Computed values

ordered Mg<sub>0.2</sub>Zn<sub>0.8</sub>O in R3m
functional: MACE-MPA-0 (machine-learned potential)
arithmetic mean of the Voigt and Reuss shear moduli: 43.23 GPa
modulus of elasticity (Hill average): 116.5 GPa
C<sub>11</sub>: 202.6 GPa
C<sub>12</sub>: 97.62 GPa
C<sub>13</sub>: 81.88 GPa
C<sub>33</sub>: 214.8 GPa

B1 silver monobromide
functional: PBE+D3
arithmetic mean of the Voigt and Reuss shear moduli: 9.41 GPa
modulus of elasticity (Hill average): 26.33 GPa
C<sub>11</sub>: 66.66 GPa
C<sub>12</sub>: 32.15 GPa
C<sub>44</sub>: 6.11 GPa
expt.: shear modulus 8.7 GPa (treated as isotropic solid), Young's modulus 25.3 GPa, C11 56.3 GPa (rock-salt, single crystal, 300 K), C12 33 GPa (rock-salt, single crystal, 300 K), C44 7.24 GPa (NaCl type, single crystal, 300 K, adiabatic)

InN (indium mononitride) in P6<sub>3</sub>/mmc
functional: GFN1-xTB (tight binding)
arithmetic mean of the Voigt and Reuss shear moduli: 28.10 GPa
modulus of elasticity (Hill average): 77.70 GPa
energy relative to wurtzite: 361.1 meV per atom
Poisson's ratio ν<sub>H</sub> in the Hill approximation: 0.383

MgSnSi2O7 in C2
functional: MACE-MPA-0 (machine-learned potential)
arithmetic mean of the Voigt and Reuss shear moduli: 68.86 GPa
modulus of elasticity (Hill average): 179.1 GPa

HfSmSi in I4/mmm
functional: MACE-MPA-0 (machine-learned potential)
arithmetic mean of the Voigt and Reuss shear moduli: 39.55 GPa
modulus of elasticity (Hill average): 101.0 GPa
C<sub>11</sub>: 110.6 GPa
C<sub>12</sub>: 68.81 GPa
C<sub>13</sub>: 46.96 GPa
C<sub>33</sub>: 132.7 GPa

Al<sub>2</sub>InP<sub>3</sub> in P3m1, using the InAl<sub>2</sub>As<sub>3</sub> cell parameters
functional: PET-MAD-S 1.6 (machine-learned potential)
arithmetic mean of the Voigt and Reuss shear moduli: 38.01 GPa
modulus of elasticity (Hill average): 90.90 GPa
C<sub>11</sub>: 105.6 GPa
C<sub>12</sub>: 25.47 GPa
C<sub>13</sub>: 17.66 GPa
C<sub>33</sub>: 115.4 GPa

BaGeO3 in P63mc
functional: rigid-ion Morse (force field)
remark: doubtful
arithmetic mean of the Voigt and Reuss shear moduli: 21.37 GPa
modulus of elasticity (Hill average): 58.70 GPa
C<sub>11</sub>: 118.5 GPa
C<sub>12</sub>: 49.14 GPa
C<sub>13</sub>: 13.53 GPa
C<sub>33</sub>: 353.0 GPa

InGa5As2Sb4 in P3m1
functional: PET-MAD-S 1.6 (machine-learned potential)
arithmetic mean of the Voigt and Reuss shear moduli: 30.68 GPa
modulus of elasticity (Hill average): 76.91 GPa
C<sub>11</sub>: 97.07 GPa
C<sub>12</sub>: 31.66 GPa
C<sub>13</sub>: 25.56 GPa
C<sub>33</sub>: 108.4 GPa

In<sub>2</sub>Zn<sub>3</sub>Te<sub>6</sub> in P3m1
functional: SevenNet-l3i5+D3(BJ) (machine-learned potential)
arithmetic mean of the Voigt and Reuss shear moduli: 10.45 GPa
modulus of elasticity (Hill average): 28.76 GPa
C<sub>11</sub>: 58.89 GPa
C<sub>12</sub>: 32.47 GPa
C<sub>13</sub>: 24.02 GPa
C<sub>33</sub>: 69.94 GPa

ordered W<sub>0.25</sub>Mo<sub>0.75</sub>Te<sub>2</sub> in P-6m2
functional: rVV10
arithmetic mean of the Voigt and Reuss shear moduli: 27.05 GPa
modulus of elasticity (Hill average): 66.30 GPa
C<sub>11</sub>: 115.2 GPa
C<sub>12</sub>: 30.06 GPa
C<sub>13</sub>: 14.25 GPa

Ti<sub>2</sub>SrPbO<sub>6</sub> in Fm-3m
functional: SevenNet-0 (machine-learned potential)
arithmetic mean of the Voigt and Reuss shear moduli: 91.59 GPa
modulus of elasticity (Hill average): 232.1 GPa
C<sub>11</sub>: 286.1 GPa
C<sub>12</sub>: 106.0 GPa
C<sub>44</sub>: 92.65 GPa
Poisson's ratio ν<sub>H</sub> in the Hill approximation: 0.267

ZrSiO4 in F-43m
functional: WC
arithmetic mean of the Voigt and Reuss shear moduli: 20.01 GPa
modulus of elasticity (Hill average): 56.48 GPa
C<sub>11</sub>: 124.0 GPa
C<sub>12</sub>: 96.96 GPa
C<sub>44</sub>: 26.05 GPa
expt.: ZrSiO4 (phase not stated): shear modulus 109 GPa (isotropic average); ZrSiO4 (zircon, I41/amd): Young's modulus 195 GPa (ceramic, 298 K, monolithic, average of four samples, flexure load-deflection)

Bi<sub>2</sub>Ag<sub>3</sub>Ni<sub>3</sub> in Pm
functional: PET-OMat-S (machine-learned potential)
arithmetic mean of the Voigt and Reuss shear moduli: 16.63 GPa
modulus of elasticity (Hill average): 46.21 GPa

hexagonal diamond elemental silicon in P6<sub>3</sub>/mmc
functional: PBE
arithmetic mean of the Voigt and Reuss shear moduli: 61.78 GPa
modulus of elasticity (Hill average): 150.5 GPa
C<sub>11</sub>: 181.8 GPa
C<sub>12</sub>: 48.94 GPa
C<sub>13</sub>: 33.34 GPa
expt.: Si (Fd-3m): shear modulus 66.5 GPa, Young's modulus 165 GPa (bulk)

TiO<sub>2</sub> (titanium(IV) oxide) in P4<sub>2</sub>/mnm, using the SnO<sub>2</sub> cell parameters
functional: PBEsol
arithmetic mean of the Voigt and Reuss shear moduli: 78.87 GPa
modulus of elasticity (Hill average): 186.3 GPa
C<sub>11</sub>: 145.5 GPa
C<sub>13</sub>: 84.41 GPa
C<sub>33</sub>: 250.9 GPa
expt.: unstrained TiO2 (rutile, P42/mnm): shear modulus 115 GPa (isotropic average), Young's modulus 283 GPa (ceramic), C11 273 GPa (single crystal, 293 K), C13 149.6 GPa (single crystal, 298 K, adiabatic), C33 483.95 GPa (single crystal, 298 K)

Na2SnMoO6 in R-3
functional: PET-MAD-S 1.6+D3(BJ) (machine-learned potential)
arithmetic mean of the Voigt and Reuss shear moduli: 52.63 GPa
modulus of elasticity (Hill average): 141.8 GPa

Ni<sub>3</sub>Pd<sub>2</sub> in R-3m
functional: MACE-MPA-0 (machine-learned potential)
arithmetic mean of the Voigt and Reuss shear moduli: 77.56 GPa
modulus of elasticity (Hill average): 204.1 GPa
C<sub>11</sub>: 300.3 GPa
C<sub>12</sub>: 132.7 GPa
C<sub>13</sub>: 116.1 GPa
C<sub>33</sub>: 333.2 GPa

Sn (elemental tin) in Cmmm
functional: PET-MAD-S 1.6 (machine-learned potential)
remark: doubtful
arithmetic mean of the Voigt and Reuss shear moduli: 25.08 GPa
modulus of elasticity (Hill average): 63.28 GPa
Poisson's ratio ν<sub>H</sub> in the Hill approximation: 0.262
longitudinal wave velocity of the polycrystalline aggregate: 3.359 km s⁻¹
S-wave velocity of the polycrystalline material: 1.909 km s⁻¹
Debye temperature from elastic constants: 206.5 K
expt.: Sn (I41/amd): shear modulus 20.8 GPa, longitudinal speed of sound 3.32 km/s (polycrystal, 295 K), transverse speed of sound 1670 m/s (298 K, rolled); Sn (phase not stated): Debye temperature 195 K (calorimetric, low temperature); Sn (tetragonal (white tin), I41/amd): Young's modulus 53 GPa; Sn (tetragonal, I41/amd): Poisson's ratio 0.33 (298 K)

MnFe4Co5 in P2/m
functional: MEAM (force field)
arithmetic mean of the Voigt and Reuss shear moduli: 74.76 GPa
modulus of elasticity (Hill average): 200.3 GPa

ferroelectric LiNbO3 in R3c
functional: PET-OMat-S (machine-learned potential)
arithmetic mean of the Voigt and Reuss shear moduli: 54.85 GPa
modulus of elasticity (Hill average): 140.2 GPa
C<sub>11</sub>: 182.9 GPa
C<sub>12</sub>: 59.09 GPa
C<sub>13</sub>: 64.65 GPa
C<sub>33</sub>: 209.2 GPa
expt.: shear modulus 68 GPa, Young's modulus 170 GPa, C11 203 GPa (single crystal), C12 53 GPa (single crystal, constant field), C13 75 GPa (single crystal, constant field), C33 245 GPa (single crystal, constant field)

Sb<sub>2</sub>S<sub>3</sub> (diantimony trisulfide) in R-3m
functional: LDA
arithmetic mean of the Voigt and Reuss shear moduli: 32.12 GPa
modulus of elasticity (Hill average): 79.05 GPa
C<sub>11</sub>: 114.8 GPa
C<sub>12</sub>: 32.99 GPa
C<sub>13</sub>: 29.05 GPa
C<sub>33</sub>: 55.93 GPa

ordered Cs<sub>0.6</sub>Rb<sub>0.4</sub>Cl in P4/mmm
functional: PET-MAD-S 1.6 (machine-learned potential)
arithmetic mean of the Voigt and Reuss shear moduli: 10.28 GPa
modulus of elasticity (Hill average): 25.93 GPa
C<sub>11</sub>: 40.04 GPa
C<sub>12</sub>: 7.95 GPa
C<sub>13</sub>: 6.62 GPa
C<sub>33</sub>: 40.18 GPa

Zn<sub>4</sub>Cd<sub>2</sub>S<sub>3</sub>Te<sub>3</sub> in Cm
functional: MACE-MPA-0 (machine-learned potential)
arithmetic mean of the Voigt and Reuss shear moduli: 18.96 GPa
modulus of elasticity (Hill average): 49.88 GPa
Poisson's ratio ν<sub>H</sub> in the Hill approximation: 0.316
longitudinal wave velocity of the polycrystalline aggregate: 3.750 km s⁻¹
S-wave velocity of the polycrystalline material: 1.946 km s⁻¹
Debye temperature from elastic constants: 217.0 K

CSiO4 in F-43m
functional: LDA
arithmetic mean of the Voigt and Reuss shear moduli: 67.48 GPa
modulus of elasticity (Hill average): 180.7 GPa
C<sub>11</sub>: 239.7 GPa
C<sub>12</sub>: 161.1 GPa
C<sub>44</sub>: 96.92 GPa